{"formula": "marcasite-type osmium ditelluride", "xc": "DFT (PBEsol)", "atomic volume [Å³/atom]": 22.8, "experimental value": "OsTe2 (Pa-3): volume 21.81 Å³/atom (diffraction)"}
{"formula": "CaCo₂Si₂", "sg": "No. 139", "case": "(100) face, 11.5 Å thin film", "xc": "r2SCAN meta-GGA", "computed energy gap [eV]": 0.00}
{"formula": "chrome carbide", "sg": "No. 63", "case": "(110) face, 10.7 Å thin film", "xc": "DFT (PBEsol)", "electronic DOS in a window of about ±0.2 eV centered on the Fermi energy [states/eV per atom]": 0.857}
{"formula": "Zn₃Cd₃S₄Se₂", "sg": "No. 1", "xc": "HSE06 hybrid DFT", "D_calc [g cm⁻³]": 4.786, "mean nearest-neighbour distance [Å]": 2.424, "lattice parameter a [Å]": 7.013, "cell parameter along the b axis [Å]": 7.013, "lattice parameter c [Å]": 7.071, "average distance d_avg from Zn to the 4 nearest atoms [Å]": 2.431}
{"formula": "KNa₃Cu₄S₄", "sg": "No. 12", "xc": "HSE06 hybrid DFT", "D_calc [g cm⁻³]": 3.525, "mean nearest-neighbour distance [Å]": 2.546, "lattice parameter a [Å]": 18.32, "cell parameter along the b axis [Å]": 3.956, "lattice parameter c [Å]": 6.869, "lattice parameter β (conventional cell) [deg]": 111.8}
{"formula": "W₆PCl₁₇", "sg": "No. 44", "case": "neutral interstitial Cl, 24-atom supercell, elemental reference states", "xc": "optB88-vdW", "remark": "doubtful: it includes the strain energy of another functional's geometry", "ΔE_f [eV]": 1.45}
{"formula": "Ca₂RuAg₃O₆", "sg": "No. 12", "case": "Hg dopant on an Ag site (3-fold site), 1 out of 9", "xc": "GAM", "remark": "not the ground state; doubtful: it includes the strain energy of another functional's geometry", "ΔE_sub [eV]": 0.25}
{"formula": "SnSi3Se8", "sg": "C2", "xc": "HSE06 hybrid DFT", "computed energy gap [eV]": 2.68}